First-principles data

According to DFT (r2SCAN), the neutral point defect Va_S in ullmannite nickel antimonide sulfide (S-rich limit) has a unrelaxed formation energy of 2.47 eV and a change of net moment of 0.0 μB.

According to DFT (r2SCAN), a substitutionally disordered alloy of CuRh2S2Se2 (Fd-3m, no. 227) has a mean nearest neighbour distances (Cu–S) of 2.27 Å, a mean nearest neighbour distances (Cu–Se) of 2.40 Å, a mean nearest neighbour distances (Rh–S) of 2.38 Å and a mean nearest neighbour distances (Rh–Se) of 2.48 Å.

At the r2SCAN+rVV10 level, ordered W0.5Mo0.5S2 (Amm2, no. 38) shows a layer ionisation energy of 6.07 eV, a layer electron affinity of 4.23 eV, a layer thickness between outermost nuclei of 3.12 Å, a layer spacing in the crystal of 6.32 Å and a shortest contact between layers of 3.58 Å.

At the r2SCAN with HSE06 band edges level, the point defect Ni_Te in β-tellurium(VI) oxide shows an emission width at 300 K (hole capture at charge -1) of 0.39 eV.

At the DFT (r2SCAN) level, the neutral point defect Va_Ti in β-TiCu4 (Ti-rich limit) shows a unrelaxed formation energy of 2.41 eV and a change of net moment of 0.0 μB.

At the DFT (r2SCAN) level, a substitutionally disordered alloy of Y0.5Ba0.5Si (Cmcm, no. 63) shows a mixing energy of 152.2 meV/atom, an interaction parameter of 1.218 eV per shared site, a density of 4.46 g/cm³ and a volume above Vegard's law of -0.4 %.

At the DFT (r2SCAN) level, the Ho6Co2Al (011) surface (Immm, no. 71) (outermost layer a half layer of Al, subsurface Ho) shows an outer atoms move out from slab middle (Al) of -0.35 Å.

According to DFT (r2SCAN), the Dy3SnC (110) surface (Pm-3m, no. 221) (outermost layer a half layer of Dy, subsurface DySnC) has an outer atoms move out from slab middle (Dy) of -0.32 Å.

According to DFT (r2SCAN), the Cu6GaO8 (111) surface (Fm-3m, no. 225) (outermost layer O, subsurface 3 Cu and, on the other side, outermost layer 3 O, subsurface Cu3Ga) has a mean surface energy of 0.89 J/m² and a mean tensile surface stress averaged over directions of 3.3 N/m.

At the hybrid DFT (HSE06) level, the point defect Va_Mo in ordered MoSe0.5S1.5 (P3m1, no. 156) (Wyck. 1b, frac. coords. 1/3 2/3 0.49) shows a transition level above valence band (0/-1) of 0.56 eV and a transition level below conduction band (0/-1) of 0.61 eV.

At the r2SCAN+U level, gamma-trititanium pentaoxide (C2/c, no. 15) shows a volume of 11 Å³/atom. When it is measured, the volume is 10.68 Å³/atom (300 K, diffraction).

According to DFT (r2SCAN), the point defect Va_Cd in sphalerite-type cadmium(II) telluride has a transition level above valence band (0/-2) of 0.23 eV.

At the DFT (r2SCAN) level, the (11-2) surface of La2Si3O9 (C2/m) (ending in O over O and 2 O, from the bulk band edges) shows an ionization energy of 7.2 eV.

According to DFT (r2SCAN), the (20-1) surface of Zn(N3)2 (C2) (ending in half a plane of N over N) has an outer atoms move out from slab middle (N) of 0.03 Å.

At the r2SCAN+rVV10 level, the neutral point defect Va_Se in MgZnTeSe (R3m, no. 160) (Se-rich limit) shows a defect formation energy of 4.2 eV.

According to r2SCAN+rVV10, a random alloy of W0.25Ta0.75S2 (R3m) has an energy of formation of -1.1 eV/atom.